{"compound": "0.5 µm of Si, doped to 2e15 cm⁻³", "method": "VASP (PBE)", "remark": "an upper limit", "log10 of the tunneling current at the breakdown voltage [A/cm²]": -20}
{"compound": "BaInGeH", "space_group": "#164", "method": "HSE", "calculated direct band gap [eV]": 0.68}
{"compound": "Cd3(OH)6·2H2O", "space_group": "#12", "method": "r2SCAN+rVV10", "formation energy from the elements [eV atom⁻¹]": -1.15}
{"compound": "SrRu2As2", "space_group": "I4/mmm", "method": "GGA-PBE", "formation energy from the elements [eV atom⁻¹]": -0.66}
{"compound": "thallium vanadium sulfide (Tl3VS4)", "space_group": "#217", "system": "(110) surface plane", "method": "r2SCAN+rVV10", "electron affinity χ from a semilocal functional [eV]": 3.52, "semi-local DFT ionization potential (IP) [eV]": 5.63}
{"compound": "Rb2Sn2O3", "space_group": "#51", "method": "r²SCAN", "crystal density [g/cc]": 4.62, "E_hull (compound itself excluded from the hull) [meV atom⁻¹]": -58, "cohesive energy [eV atom⁻¹]": 3.93}
{"compound": "K3Au3Sb2", "space_group": "R-3m", "method": "r2SCAN+rVV10", "mean atomic volume [Å3/atom]": 29.4, "observed": "volume 29.83 Å³/atom (diffraction)"}
{"compound": "YRe4Al8", "space_group": "#139", "system": "H interstitial", "method": "r²SCAN", "single-atom hydrogen binding energy in the host [eV]": 0.13, "effective volume of one added hydrogen atom [Å^3]": 1.3, "Δμ_tot of the cell upon incorporation of a single H atom [μB]": 0.00}
{"compound": "PbBi2Zn2Ge4O14", "space_group": "#5", "method": "r²SCAN", "formation energy from the elements [eV atom⁻¹]": -1.62}
{"compound": "tetragonal silver(I) iodide", "space_group": "#129", "system": "H interstitial", "method": "the study of a defect (r2SCAN+rVV10, against HSE06's band edges, with one trapped carrier's self-interaction removed)", "energy of formation of the defect with the Fermi energy at the gap centre, in the growth limit that favours it [eV]": 2.06}
{"compound": "SrPbGaF7", "space_group": "C2/m", "method": "r²SCAN", "formation energy from the elements [eV atom⁻¹]": -3.23}
{"compound": "(10-12) Nd2MgN2Se surface", "space_group": "#194", "method": "r²SCAN", "remark": "4f levels left out", "ionisation energy [eV]": 3.85}
{"compound": "(0001) YZrRe4 surface", "space_group": "#164", "method": "GGA-PBE", "vacuum work function [eV]": 2.62}
{"compound": "arsenic-doped ZnTe with a dopant concentration of 10^20.15 cm⁻³, annealed at 450 °C after growth at 1000 °C, an anion share of 0.2 and a hydrogen partial pressure of 10^−1 bar", "method": "VASP (PBEsol)", "decimal logarithm of the hole number density per cubic centimetre": 20.15, "log10 of the solubility limit in cm⁻³": 20.49, "dopant supersaturation [eV]": -0.212}
{"compound": "GaO(OH)", "space_group": "P21/c", "method": "HSE", "calculated direct band gap [eV]": 5.24, "observed": "GaO(OH) (α, Pnma): optical gap 5.27 eV (direct allowed transition, sol-gel dip-coated film on quartz, UV-VIS absorption)"}
{"compound": "Ca3Be4Zn2As6", "space_group": "#164", "method": "DD-r2SCANH with spin-orbit coupling", "calculated bandgap [eV]": 1.20}
{"compound": "(001) LaRhGe surface", "space_group": "#59", "method": "r2SCAN+rVV10", "surface energy [J/m2]": 0.72}
{"compound": "(100) L21 ScAg2In surface", "method": "GGA-PBE", "surface energy [J/m2]": 1.14}
{"compound": "(01-12) Cd5O2(OH)6 surface", "space_group": "#166", "method": "r2SCAN+rVV10", "remark": "may be polar", "surface energy [J/m2]": 0.76}
{"compound": "Sr3Sb2O3", "space_group": "#173", "method": "r²SCAN", "mean atomic volume [Å3/atom]": 23.9}
{"compound": "TaMo (B2) evaluated at 0 on the Mo-richness scale", "method": "GGA-PBE", "average surface stress f [N/m]": 1.49}
{"compound": "(010) MoGeB surface", "space_group": "#63", "method": "r2SCAN+rVV10", "surface energy [J/m2]": 0.50}
{"compound": "Ni2ZrSi", "space_group": "#225", "method": "GGA-PBE", "crystal density [g/cc]": 7.18, "cohesive energy [eV atom⁻¹]": 5.65, "density of states at the Fermi level [per eV per atom]": 0.52}
{"compound": "CsCaAl6Ge2", "space_group": "#123", "method": "GGA-PBE", "magnetization M [Bohr magnetons per atom]": 0.00}